Calculated properties

With HSE06+D3, we obtain for BiLaNa2S4 [C2, #5] a calculated Eg (direct) of 1.99 eV and a ρ of 4.65 g cm⁻³.
In experiments on CuTlS (P4/nmm), the formation enthalpy is -0.3051 eV/atom (298 K, EMF of cells with a Cu+ solid electrolyte). Calculations on CuTlS [P2_13, #198] with r2SCAN+rVV10 yield a formation enthalpy of -0.34 eV atom⁻¹.
With r2SCAN+U, with Eu²⁺ and U = 5 eV, we obtain for IrEu2H6Cl [R-3m, #166] (U: 5, valence: 2) a position of the highest occupied 4f level (r2SCAN+U) of 1.1 eV and a lowest-lying empty 4f level position calculated with r2SCAN + Hubbard U of 11.5 eV.
With HSEsol, we obtain for Cs2SbICl5 [Cmmm, #65] a calculated E_gap of 0.24 eV.
Calculations on SnZnP2 [Pmc2_1, #26] with HSE06 yield a magnetic moment of 0.00 Bohr magnetons per atom.
Calculations on GaAuBr4 [C222_1, #20] with HSE06 yield a calculated Eg (direct) of 4.22 eV.
Calculations on TcPbO3 [Imma, #74] with PBEsol yield a formation enthalpy of -1.31 eV atom⁻¹.
With r2SCAN+U, we obtain for Tl3NiO6 [Cmc21] a maximum on-site magnetic moment of 1.85 μ_B, a saturation magnetic polarisation Js of 0.00 T, an abs(P(EF)) of 0.0 % and an energy of the lowest non-ferromagnetic order relative to the ferromagnetic state of -9 meV per magnetic atom.
Calculations on Be3Sb2 [P42/nmc] with r2SCAN+rVV10 yield a V/N of 18.8 A^3/atom.
Calculations on HfONH [Pnma, #62] with r2SCAN yield a r2SCAN electronic dielectric constant of 5.13.
With r2SCAN, we obtain for Al5Mn4Si3 [P4mm, #99] a maximum on-site magnetic moment of 0.93 μ_B, a saturation magnetic polarisation Js of 0.00 T, an abs(P(EF)) of 0.0 % and an energy of the lowest non-ferromagnetic order relative to the ferromagnetic state of -14 meV per magnetic atom.
Calculations on chalcopyrite CdSiAs2 [I-42d, #122] with r2SCAN+rVV10 yield a bulk modulus K of 71 GPa.